[r2SCAN+rVV10] B3 ZnO: E_f = -1.66 eV/atom [observed: ZnO (zincite, P63mc): formation enthalpy = -348.28 kJ/mol (298 K)]
[GGA-PBE] Mg3OI4 in Ima2: volume = 41.6 Å³ per atom
[r2SCANh] NaZnAlN2 in No. 84: computed E_gap = 3.18 eV
[r²SCAN] BaCd(SO4)2 in No. 150: volumetric mass density = 4.18 g/cm3, E_hull (compound itself excluded from the hull) = 24 meV per atom, cohesive energy Ec = 4.61 eV/atom
[HSE06] LiLuO2 in No. 166: computed Eg^dir = 6.31 eV, volumetric mass density = 7.66 g/cm3, E_hull (compound itself excluded from the hull) = 89 meV per atom
[r²SCAN] K2NiF6 in No. 225: volumetric mass density = 3.21 g/cm3, cohesive energy Ec = 3.79 eV/atom
[r²SCAN] CoTc2O8 in No. 15: maximum spin polarization of the current over all directions = 0.0 %, maximum altermagnetic spin splitting = 0.00 eV, mean altermagnetic spin-splitting energy ⟨ΔE⟩ = 0.000 eV, energy by which the lowest altermagnetic ordering is favored over its best non-AM competitor = -13.5 meV per magnetic atom
[r2SCAN+U] KMn4NCl6 in No. 216: volume = 24.7 Å³ per atom
[r²SCAN] CrCoB8 in No. 18: volumetric mass density = 4.48 g/cm3, E_hull (compound itself excluded from the hull) = 64 meV per atom, cohesive energy Ec = 5.90 eV/atom, DOS at EF = 0.20 per eV per atom
[r²SCAN] Rb3FeO3 in No. 11: net magnetic moment μ = 0.00 μB per atom
[r²SCAN] NaBa2IrO6 in No. 225: maximum local moment m_max = 0.72 μB, saturation magnetic polarisation Js = 0.00 T, abs(P(EF)) = 0.0 %, energy of the lowest non-ferromagnetic order relative to the ferromagnetic state = -15.5 meV per magnetic atom
[r2SCAN+rVV10] Tl5Tm2Bi3Te10 in Cmcm: bulk modulus = 36 GPa
[HSE06] Cs2CeI6 in No. 225: computed Eg^dir = 1.84 eV
[r²SCAN] CaFeSiB3 in No. 139: volume = 12.6 Å³ per atom
[HSE06] La3Zn3SbSi2O14 in No. 150: volume = 13.3 Å³ per atom
[r2SCAN+U] Ag2Ni2TiO5 in Pm: volume = 11.8 Å³ per atom
[r²SCAN] MgTa3H6 in P-3m1: E_f = -0.19 eV/atom
[vdW-DF-cx] Mg(OH)2 in Pmn21: E_f = -1.72 eV/atom [observed: Mg(OH)2 (P-3m1): formation enthalpy = -924.8 kJ/mol (298.15 K, assessed experimental reference value)]
[r²SCAN] Pd5CdAs in No. 123: net magnetic moment μ = 0.00 μB per atom
[HSE06] perovskite KUO3: maximum local moment m_max = 0.90 μB, saturation magnetic polarisation Js = 0.00 T, energy of the lowest non-ferromagnetic order relative to the ferromagnetic state = -7 meV per magnetic atom [observed: ordered moment = 0.2 μB (for U, low-temperature neutron powder diffraction)]
[HSE06] Ca2TiGeO6 in R-3: net magnetic moment μ = 0.00 μB per atom
[r2SCAN+U] Ba2CoSbO6 in No. 15: E_f = -2.25 eV/atom
[r²SCAN] BaCu5Sb3 in Cmcm: volume = 20.3 Å³ per atom
[DD-r2SCANH with spin-orbit coupling] Li2Mg2GeO5 in No. 4: Eg^dir − Eg (DD-r2SCANH) = 0.00 eV
[r2SCAN+rVV10] α-AgVO3: E_f = -1.79 eV/atom
[r2SCAN+rVV10] Zr3Pt4Sb4 in No. 121: E_f = -0.99 eV/atom
[HSE06] Ge2As2Se5 in No. 164: computed Eg^dir = 0.74 eV
[r²SCAN] YUS2 in No. 166: volumetric mass density = 7.54 g/cm3, E_hull (compound itself excluded from the hull) = 3 meV per atom, cohesive energy Ec = 5.88 eV/atom, DOS at EF = 0.61 per eV per atom
[r²SCAN] U4ON3 in No. 221: volume = 14.5 Å³ per atom
[r2SCAN+rVV10] Ag2ZrCl6 in No. 163: computed E_gap = 2.37 eV
[GGA-PBE] CaPt2Al in No. 166: volume = 18.4 Å³ per atom
[GLLB-SC] Cs2BaOsO6 in No. 225: computed ΔEg (smallest vertical gap minus band gap, GLLB-SC) = 0.01 eV